Calculated properties

compound, space group, functional, calculated energy gap [eV], measured
Ge5P6, C2/m, HSE06, 0.62, -
MgAl2O4, R-3, HSE06, 5.95, -
Sn₄PS₂Cl, C2, r²SCAN+rVV10, 0.76, -
LaAsS, Pnma, r²SCANh, 0.88, -
Be₃MgSe₄, P-43m, DD-RSH-CAM with spin-orbit coupling, 4.02, -
chalcopyrite BeCN₂, I-42d, evGW0, 6.01, -
HgGaAsBr2, Fddd, HSE06, 2.32, -
ScMg₂AsSe₂, P3m1, HSE06, 1.45, -
TiWO4, Cmcm, r²SCAN+rVV10, 0.00, -
KAg3Sn4Ge3Si3As12, C2, r²SCAN+rVV10, 0.51, -
In₂Se₂S, P6₁, DD-RSH-CAM with spin-orbit coupling, 2.42, -
In4S3, C2/m, HSE06, 1.04, -
VCuLi₂S₄, P-42m, HSE06, 2.36, -
TiLu₂O₅, Cmcm, G0W0 with spin-orbit coupling, 5.26, -
CuAsSe, Pnma, HSE06 with spin-orbit coupling, 0.09, -
Co₃LaO₆, C2/m, HSE06, 4.12, -
BeZn₄S₅, I-4m2, HSE06, 3.67, -
AlCu₂Li, Fm-3m, r2SCAN, 0.00, -
InAuZn₂Te₄, Pc, HSE06, 1.09, -
MnCs₃H₅, I4/mcm, HSE06, 3.43, -
Ga₈In₄Zn₂Li₆Se₁₂S₅, P3m1, r²SCAN+rVV10, 1.03, -
CdAl2SiP4, I-42m, DD-r²SCANH with spin-orbit coupling, 2.52, -
NbTiCuCaO₆, R3, HSE06, 2.41, -
ZnMoO4, P-1, HSE06, 5.10, "optical gap 3.96 eV (roughly, as the cut-off of a 2 mm thickness, at an unstated temperature, by optical transmission, on a single crystal)"